Simulation summary

crystal, symmetry, case, functional, remark, result, expt.
rhombohedral Al₇P₃As₄, R3m, "neutral vacant phosphorus site (Va_P) (site 1 of 3), 56-atom host supercell", LDA, "doubtful: the moment doesn't fit the electron count, so bands are partly filled on this k-mesh", total spin magnetic moment of the cell 0.556 μ_B; largest local magnetic moment (spin contribution) 0.121 μ_B, -
rhombohedral InScSe₂, R3m, -, SevenNet-0 (machine-learned potential), -, bulk modulus B 37 GPa, -
orthorhombic Bi₈PbInAl₂Sr₄, Pmm2, -, r²SCAN, doubtful: the cell and its end members may not have kept one structure, energy relative to the composition-weighted average of Sr₂AlInBi₄ and Sr₂AlPbBi₄ in their Pmma forms -2.053 meV atom⁻¹, -
hexagonal InAg₂Au₃, P6̄m2, "(112̄0) surface plane, film thickness 4.4 Å", r²SCAN, -, mean nearest-neighbour distance 2.800 Å; slab thickness between the outermost nuclei 3.611 Å; shortest interatomic distance 2.778 Å, -
tetragonal GaZnRh₄Sc₂, P4/mmm, "neutral scandium-on-gallium antisite defect (Sc_Ga), 32-atom host supercell", BEEF-vdW, -, D(E) averaged from about 0.4 eV below to about 0.4 eV above EF 0.321 states/eV per atom, -
hexagonal AgF, P6₃/mmc, -, PET-MAD-S 1.6 (machine-learned potential), -, mean atomic volume 14 Å³ per atom, AgF (Fm-3m): volume = 14.89 Å³/atom (diffraction)
rhombohedral SnHfS₂, R3̄m, "neutral vacant hafnium site (Va_Hf), 36-atom host supercell", PBEsol, -, average outward displacement of the defect's nearest neighbors -0.025 Å; largest displacement of a host atom 0.217 Å, -
orthorhombic MgBa₂P₂, Cmc2₁, -, PBEsol, -, ΔEf -1.0 eV per atom, -
Nb3Rh, Fm-3m, -, LDA, doubtful: it includes the strain energy of another functional's geometry, ΔEf -0.2 eV per atom, -
tetragonal CdTl₂GeSe₄, I4̄2m, "(001) surface plane, film thickness 6.7 Å", r²SCAN, -, surface energy σ 0.7 J/m², -
monoclinic Cu₅Sb, C2/m, "(010) surface plane, film thickness 3.7 Å", r²SCAN+SOC, doubtful, D(E) averaged from about 0.2 eV below to about 0.2 eV above EF 0.298 states/eV per atom, -
monoclinic MnCr₅, C2/m, "(110) surface plane, film thickness 10.6 Å", GAM, -, D(E) averaged from about 0.2 eV below to about 0.2 eV above EF 1.127 states/eV per atom, -
trigonal InGeS₃, P3̄1m, -, SevenNet-l3i5+D3(BJ) (machine-learned potential), -, stiffness matrix element C44 8.12 GPa; VRH Poisson's ratio 0.293, -
hexagonal Ti₃Se₄, P6₃/m, -, WC, -, D(E) averaged from about 0.4 eV below to about 0.4 eV above EF 0.625 states/eV per atom, -
tetragonal Ag₈Au, I4/mmm, "(100) surface plane, film thickness 8.6 Å", r²SCAN, -, D(E) averaged from about 0.2 eV below to about 0.2 eV above EF 0.305 states/eV per atom, -
tetragonal CoRhW₂, I4/mmm, "substitutional titanium on the tungsten site (Ti_W), 1 out of 16", r²SCAN+SOC, -, D(E) averaged from about 0.4 eV below to about 0.4 eV above EF 0.602 states/eV per atom, -